Computed values

| crystal | symmetry | case | theory | result | measured |
|---|---|---|---|---|---|
| Pb4MnS2Te3 | C2/m, #12 | +2% (001) biaxial strain | DFT-PBEsol | length of lattice vector a 13.75 angstrom; cell length b 6.264 angstrom; c lattice constant 9.547 angstrom; theoretical density 7.589 g/cm³; average nearest-neighbour interatomic distance 2.796 angstrom; shortest Mn nearest-neighbour distance 2.558 angstrom | - |
| ZrSi3O8 | Fmm2, #42 | ε_[001] = -1%, uniaxial | DFT-PBE | length of lattice vector a 5.498 angstrom; cell length b 13.08 angstrom; c lattice constant 13.89 angstrom; theoretical density 2.017 g/cm³; average nearest-neighbour interatomic distance 1.649 angstrom; shortest O nearest-neighbour distance 1.618 angstrom | - |
| NaSn3 | Pm-3m, #221 | - | DFT-PBEsol | length of lattice vector a 4.678 angstrom; theoretical density 6.151 g/cm³; average nearest-neighbour interatomic distance 3.308 angstrom; shortest Na nearest-neighbour distance 3.308 angstrom; distance from sodium to the furthest atom in its first coordination sphere 3.308 angstrom | - |
| Ba2NiAl3O8 | P21, #4 | - | PBE+U | length of lattice vector a 5.346 angstrom; cell length b 9.161 angstrom; c lattice constant 8.862 angstrom; conventional unit-cell parameter β 92.30 ° | - |
| HfTiN2 | Pmmn | - | DFT-PBE | length of lattice vector a 3.062 angstrom; cell length b 5.303 angstrom; c lattice constant 5.266 angstrom; theoretical density 9.878 g/cm³; average nearest-neighbour interatomic distance 2.184 angstrom; shortest Hf nearest-neighbour distance 2.227 angstrom | - |
| Sc2AlGaO6 | R-3 | at 15 GPa | DFT-PBE | length of lattice vector a 5.135 angstrom; c lattice constant 12.65 angstrom; theoretical density 4.873 g/cm³; average nearest-neighbour interatomic distance 1.903 angstrom; average of the 3 shortest interatomic distances from the Sc site 2.013 angstrom | - |
| fcc zirconium | - | - | DFT-PBE | length of lattice vector a 4.528 angstrom; theoretical density 6.526 g/cm³; average nearest-neighbour interatomic distance 3.202 angstrom | Zr (α, hcp, P63/mmc): density = 6.52 g/cm³ (293 K) |
| Ge2Y2Te5 | P-3m1, #164 | -1.5% (0001) biaxial strain | rev-vdW-DF2 | length of lattice vector a 4.231 angstrom; c lattice constant 17.60 angstrom; theoretical density 5.849 g/cm³; average nearest-neighbour interatomic distance 2.974 angstrom; shortest Ge nearest-neighbour distance 2.978 angstrom; distance from germanium to the furthest atom in its first coordination sphere 3.004 angstrom | - |
| YBi2O4Cl | P4/mmm, #123 | +2.25% (110) biaxial strain | DFT-PBEsol | length of lattice vector a 3.874 angstrom; c lattice constant 9.028 angstrom; theoretical density 7.433 g/cm³; average nearest-neighbour interatomic distance 2.396 angstrom; shortest Cl nearest-neighbour distance 3.371 angstrom; distance from chlorine to the furthest atom in its first coordination sphere 3.874 angstrom | unstrained YBi2O4Cl (P4/mmm): a = 3.85, c = 8.884 Å (synchrotron powder XRD) |
| PdNiGeSi | Pmc21, #26 | - | DFT (LDA) | length of lattice vector a 3.416 angstrom; cell length b 5.906 angstrom; c lattice constant 5.379 angstrom; theoretical density 8.135 g/cm³; average nearest-neighbour interatomic distance 2.335 angstrom; shortest Si nearest-neighbour distance 2.318 angstrom | - |
| WRu4Ir | Amm2, #38 | ε_[100] = -2.4%, uniaxial | DFT-PBEsol | length of lattice vector a 4.206 angstrom; cell length b 2.744 angstrom; c lattice constant 14.22 angstrom; theoretical density 15.79 g/cm³; average nearest-neighbour interatomic distance 2.624 angstrom; shortest W nearest-neighbour distance 2.615 angstrom | - |
| CoAg | P-6m2, #187 | -2% (11-20) biaxial strain | DFT-PBEsol | length of lattice vector a 2.638 angstrom; c lattice constant 4.385 angstrom; theoretical density 10.27 g/cm³; average nearest-neighbour interatomic distance 2.638 angstrom; shortest Co nearest-neighbour distance 2.638 angstrom; distance from cobalt to the furthest atom in its first coordination sphere 2.719 angstrom | - |
| Al3B5N4P4 | Cm, #8 | ε_[100] = -4.5%, uniaxial | PBE+D3(BJ) | length of lattice vector a 11.82 angstrom; cell length b 2.809 angstrom; c lattice constant 11.23 angstrom; theoretical density 2.883 g/cm³; average nearest-neighbour interatomic distance 1.708 angstrom; shortest Al nearest-neighbour distance 1.849 angstrom | - |
| Pd5CoSi2Ge | Amm2, #38 | - | DFT-PBEsol | length of lattice vector a 3.580 angstrom; cell length b 11.11 angstrom; c lattice constant 6.201 angstrom; theoretical density 9.690 g/cm³; average nearest-neighbour interatomic distance 2.381 angstrom | - |
| YScInN3 | I4mm, #107 | - | DFT-PBE | length of lattice vector a 3.345 angstrom; c lattice constant 14.17 angstrom; theoretical density 6.091 g/cm³; average nearest-neighbour interatomic distance 2.279 angstrom; shortest In nearest-neighbour distance 2.273 angstrom; distance from indium to the furthest atom in its first coordination sphere 2.576 angstrom | - |
| InAlPSb | Pmm2, #25 | -0.75% (010) biaxial strain | DFT-r2SCAN | length of lattice vector a 4.181 angstrom; cell length b 4.307 angstrom; c lattice constant 5.995 angstrom; theoretical density 4.532 g/cm³; average nearest-neighbour interatomic distance 2.521 angstrom; shortest In nearest-neighbour distance 2.589 angstrom | - |
| YbPbTe2 | R-3m, #166 | - | DFT-PBEsol | length of lattice vector a 4.482 angstrom; c lattice constant 22.14 angstrom; theoretical density 8.219 g/cm³; average nearest-neighbour interatomic distance 3.155 angstrom | - |
| beta-indium(II) selenide | - | - | PBE+D3(BJ) | length of lattice vector a 4.020 angstrom; c lattice constant 16.71 angstrom; theoretical density 5.504 g/cm³; average nearest-neighbour interatomic distance 2.655 angstrom; closest interatomic contact involving indium 2.655 angstrom | a = 4, c = 16.62 Å (β, exfoliated flakes, X-ray diffraction), density = 5.55 g/cm³ (hexagonal) |
| Cu2ZnO4 | I41/amd, #141 | - | DFT-PBEsol | length of lattice vector a 5.400 angstrom; theoretical density 5.575 g/cm³; average nearest-neighbour interatomic distance 1.848 angstrom | - |
| BePS3 | - | nanosheet | DFT-PBEsol | length of lattice vector a 5.661 angstrom; average nearest-neighbour interatomic distance 2.102 angstrom; thickness excluding van der Waals radii 2.960 angstrom | - |
| AlInCO | R3m | at 20 GPa | DFT-PBEsol | length of lattice vector a 3.317 angstrom; c lattice constant 15.64 angstrom; theoretical density 5.675 g/cm³; average nearest-neighbour interatomic distance 1.923 angstrom; average of the 4 shortest interatomic distances from the In site 2.077 angstrom | - |
| HfCo6Ge6 | P6/mmm, #191 | - | DFT-PBE | length of lattice vector a 5.058 angstrom; c lattice constant 7.782 angstrom; theoretical density 9.322 g/cm³; average nearest-neighbour interatomic distance 2.456 angstrom; shortest Co nearest-neighbour distance 2.428 angstrom; distance from cobalt to the furthest atom in its first coordination sphere 2.625 angstrom | - |
| Co2CuAl2 | I4/mmm | - | DFT-PBEsol | length of lattice vector a 2.817 angstrom; c lattice constant 14.92 angstrom; theoretical density 6.605 g/cm³; average nearest-neighbour interatomic distance 2.462 angstrom | - |
| Sr3ZrTiRuO9 | P3m1, #156 | ε_[0001] = -2.4%, uniaxial | DFT-PBEsol | length of lattice vector a 5.652 angstrom; c lattice constant 6.725 angstrom; theoretical density 5.776 g/cm³; average nearest-neighbour interatomic distance 2.110 angstrom; shortest Ru nearest-neighbour distance 1.942 angstrom; distance from ruthenium to the furthest atom in its first coordination sphere 1.964 angstrom | - |
| TlFeO3 | R-3c | spins ferromagnetic | DFT-PBE | length of lattice vector a 5.449 angstrom; c lattice constant 13.29 angstrom; theoretical density 8.987 g/cm³; average nearest-neighbour interatomic distance 2.035 angstrom | - |
| Ni3Al4 | C2/m, #12 | - | DFT-PBEsol | length of lattice vector a 11.29 angstrom; cell length b 3.842 angstrom; c lattice constant 4.751 angstrom; theoretical density 4.803 g/cm³; average nearest-neighbour interatomic distance 2.392 angstrom; conventional unit-cell parameter β 107.7 ° | - |
| SnSi7 | P3m1, #156 | +2% (0001) biaxial strain | DFT-PBEsol | length of lattice vector a 3.994 angstrom; c lattice constant 12.91 angstrom; theoretical density 2.935 g/cm³; average nearest-neighbour interatomic distance 2.395 angstrom; shortest Sn nearest-neighbour distance 2.523 angstrom; distance from tin to the furthest atom in its first coordination sphere 2.595 angstrom | - |
| VMoCo2Si2 | Pmn21 | +0.75% biaxial strain in the (001) plane | DFT-PBEsol | length of lattice vector a 3.555 angstrom; cell length b 6.020 angstrom; c lattice constant 6.782 angstrom; theoretical density 7.344 g/cm³; average nearest-neighbour interatomic distance 2.325 angstrom; shortest V nearest-neighbour distance 2.524 angstrom | - |
| Pb2NbTiO6 | P4/mmm | +1% uniaxial strain along [110] | DFT-PBE | length of lattice vector a 4.041 angstrom; c lattice constant 8.042 angstrom; theoretical density 8.236 g/cm³; average nearest-neighbour interatomic distance 2.159 angstrom; shortest O nearest-neighbour distance 1.998 angstrom; distance from oxygen to the furthest atom in its first coordination sphere 2.023 angstrom | - |
| Hf4CoCu | C2/m | - | DFT-PBE | length of lattice vector a 11.27 angstrom; cell length b 3.181 angstrom; c lattice constant 6.383 angstrom; theoretical density 12.67 g/cm³; average nearest-neighbour interatomic distance 2.781 angstrom; conventional unit-cell parameter β 106.6 ° | - |
| PbNi2O3 | Cmmm, #65 | at 6 GPa | DFT-r2SCAN | length of lattice vector a 3.706 angstrom; cell length b 11.56 angstrom; c lattice constant 3.561 angstrom; theoretical density 8.112 g/cm³; average nearest-neighbour interatomic distance 1.979 angstrom; shortest Ni nearest-neighbour distance 1.857 angstrom | - |
| TaNb2VO10 | Pm, #6 | - | DFT-r2SCAN | length of lattice vector a 3.951 angstrom; cell length b 3.771 angstrom; c lattice constant 12.67 angstrom; theoretical density 5.083 g/cm³; conventional unit-cell parameter β 90.03 ° | - |